According to DFT-PBE, Fe8Co7Ni (space group P4/mmm, tetragonal) (biaxially strained by -3% in the (001) plane) has a volume of 11.3 Å³ per atom.
Experiment gives Cs2NaCrF6 (R-3m) a volume of 16.88 Å³/atom (diffraction). According to BLYP, Cs2NaCrF6 (space group Fm-3m, cubic) has a volume of 17.4 Å³ per atom.
At the DFT-PBEsol level, ordered Ta0.5Nb0.5MoAl6 (space group Pmmm, orthorhombic) (biaxially strained by -1.5% in the (001) plane) shows a volume of 14.9 Å³ per atom.
According to SevenNet-l3i5 (machine-learned potential), TiCuBi (space group P6_3/mmc, hexagonal) (remark: doubtful: it relaxed to a cell whose proportions differ from the given one's by over 8%) has a volume of 18.5 Å³ per atom.
As measured, unstrained Li2PtGa (F-43m) has a volume of 13.97 Å³/atom (diffraction). According to DFT-PBEsol, Li2PtGa (space group F-43m, cubic) (biaxially strained by -3% in the (110) plane) has a volume of 13.1 Å³ per atom.
At the DFT (LDA) level, ordered Ta0.5Nb0.5P (space group C2, monoclinic) (biaxially strained by -1% in the (010) plane) shows a volume of 15.1 Å³ per atom.
Experimentally, Na2MoO4 (Fd-3m) has a volume of 13.50 Å³/atom (298 K, diffraction). According to DFT-r2SCAN, sodium molybdate (space group Cmcm, orthorhombic) has a volume of 14.9 Å³ per atom.
At the DFT-PBE level, Fe3Ni2 (space group P4/mmm) (+0.75% biaxial strain in the (100) plane) shows a volume of 11.5 Å³ per atom.